r²SCAN predicts that rhombohedral Co4Li3NiO8 (R-3m, No. 166) has a volume of 8.4 Å³/atom. r²SCAN gives RbK2As7 (Cc) a volume of 33.6 Å³/atom. r2SCAN+rVV10 gives BaSb (P-62m) a formation energy of -1.22 eV per atom. r²SCAN predicts that tetragonal LuO4U (P4/mbm, No. 127) has a calculated electronic band gap of 0.87 eV. As measured, MnFe2O4 (Fd-3m) has an optical gap of 1.5 eV (nanostructure, 6 nm, diffuse reflectance). HSE06 gives jacobsite (manganous ferrite) a calculated electronic band gap of 1.64 eV. DD-r2SCANH with spin-orbit coupling gives kuksite (O14P2Pb3TeZn3) an offset of the lowest direct gap above the band gap computed with DD-r²SCANH of 0.26 eV. r²SCAN gives LuU2O6 (Immm) a formation energy of -3.72 eV per atom. PBEsol gives monoclinic F3LiZn (Cm, No. 8) a formation energy of -2.51 eV per atom.